Crystal & Space group & System & Method & Remark & Result & experimental value \\
\hline
Ba2PbAs2 & Cmc21 & - & PBEsol & - & atomic volume 33.3 Å3/atom & - \\
trigonal SrSi$_{2}$ & P$\bar{3}$m1, trigonal & - & LDA & - & lowest optical-branch frequency at the BZ center (negative for an imaginary mode) 162.7 1/cm & - \\
rhombohedral ScInO$_{3}$ & R3c, rhombohedral & - & PBE & - & effective mass of electrons 0.40 m_e & - \\
low quartz (SiO$_{2}$) & - & - & PBEsol & - & unit-cell parameter a 4.958 Å; c 5.453 Å; ρ$_{calc}$ 2.578 g/cc; mean NN distance 1.621 Å; minimum first-shell distance around O 1.621 Å; d$_{max}$ from O to its first coordination shell 1.625 Å & a = 4.913 Å (low quartz (α-quartz)), density = 2.7 g/cm³ (α-quartz) \\
trigonal FeNiTe$_{2}$ & P$\bar{3}$m1, trigonal & -2.4% (11$\bar{2}$0) biaxial strain & SevenNet-0 (machine-learned potential) & - & atomic volume 17.8 Å3/atom & - \\
monoclinic LuInGa$_{2}$O$_{6}$ & Cm, monoclinic & - & PBE & - & E$_{f}$ -2.15 eV per atom & - \\
rhombohedral Hf$_{2}$CoNiSi$_{2}$ & R3m, rhombohedral & -0.5% uniaxial strain parallel to [0001] & revTPSS & - & calculated bandgap 0.00 eV & - \\
rhombohedral PbSnI$_{6}$ & R3, rhombohedral & - & PET-OMat-S+D3(BJ) (machine-learned potential) & - & E$_{f}$ -0.76 eV per atom & - \\
Ba2LaAg5S6 & C2/m & -2.4% biaxial strain in the (001) plane & PBEsol & - & unit-cell parameter a 13.45 Å; length of lattice vector b 4.123 Å; c 11.25 Å; ρ$_{calc}$ 6.112 g/cc; mean NN distance 2.595 Å; minimum first-shell distance around Ag 2.362 Å & Ba2LaAg5S6 (C2/m): a = 13.909, b = 4.229, c = 11.213 Å (single crystal, 115 K, single-crystal X-ray diffraction, on the paper's own axes) \\
Mg2AsBr & P3m1 & - & HSE06 & - & calculated bandgap 0.28 eV & - \\
Bi2Se2Te & - & sheet, -1.6% biaxial strain in its plane & LDA & without LO-TO splitting & highest Γ-point phonon frequency 181 1/cm & - \\
WMo3S5Se3 & Cm & +2.4% biaxial strain in the (100) plane, other dimensions held & PBE+D3(BJ) & - & mean NN distance 2.449 Å; minimum first-shell distance around W 2.412 Å; d$_{max}$ from W to its first coordination shell 2.549 Å & - \\
tetragonal Pb$_{2}$NiN$_{2}$ & I4/mmm, tetragonal & - & PBEsol & - & electronic density of states near the Fermi level (within about 0.2 eV) 0.713 states/eV per atom & - \\
cubic Ca & Im$\bar{3}$m, cubic & - & r²SCAN+D3(BJ) & doubtful & Drude plasma energy ħω_p averaged over directions 4.830 eV & - \\
trigonal ordered GaTe$_{0.25}$Se$_{0.5}$S$_{0.25}$ & P3m1, trigonal & - & r²SCAN+D4 & - & E$_{f}$ -0.61 eV per atom & - \\
GaAl3N4 & Pm & -2% uniaxial strain along [100] & PBE0@PBE & - & calculated bandgap 5.37 eV & Al0.75Ga0.25N (alloy, wurtzite, P63mc): band gap = 5.25 eV (film, 300 K, deep-UV photoluminescence) \\
WO3 & Pm-3m & -1% uniaxial strain along [110] & PBE & without LO-TO splitting & highest Γ-point phonon frequency 584 1/cm & - \\
tetragonal ordered KTa$_{0.5}$Nb$_{0.5}$O$_{3}$ & P4/mmm, tetragonal & - & PBEsol & - & atomic volume 12.7 Å3/atom & - \\
RbAu4Al6 & P-6m2 & on the lattice of RbAu4In6 & PBEsol+D3 & - & calculated bandgap 0.00 eV & - \\
SnS$_{2}$ & - & 2D sheet, ε$_{biax}$ = +1.5% in plane & LDA & - & ionization potential 7.00 eV & - \\
Ba2LaTaO6 & R-3 & - & PBE & without LO-TO splitting & highest Γ-point phonon frequency 749 1/cm & - \\
GeSi2N4 & R3m & at 4 GPa & PBEsol & - & calculated smallest valence-to-conduction band gap at the same k-point 2.621 eV & - \\
orthorhombic Fe$_{7}$Co & Cmmm, orthorhombic & - & optB88-vdW & - & electronic density of states near the Fermi level (within about 0.2 eV) 0.910 states/eV per atom; spin polarization ratio near the Fermi energy 19.25 %; maximum local spin moment 2.474 Bohr magnetons & - \\
Hg3SSeTe & P3m1 & - & MACE-MPA-0 (machine-learned potential) & - & E$_{f}$ -0.16 eV per atom & - \\